Simulation summary

PBE predicts that monoclinic Li5TaO5 (#12) (uniaxially strained by +0.8% along [100]) has a maximum distance from Ta to its first-shell neighbors of 2.008 Å and an average strain perpendicular to the loading direction of -0.131 %.
HSE06 gives cubic LaVO3 (#221) a theoretical band gap of 0.00 eV. When LaVO3 (Pnma) is measured, the band gap is 1.1 eV (optical spectroscopy).
PBEsol predicts that rhombohedral Li2Co3TaO8 (#166) (uniaxially strained by -2% along [0001]) (remark: doubtful) has a theoretical band gap of 0.88 eV.
PBEsol predicts that monoclinic PdNi3Ge4 (#6) (under 5 GPa pressure) has a volume of 13.4 Å3/atom.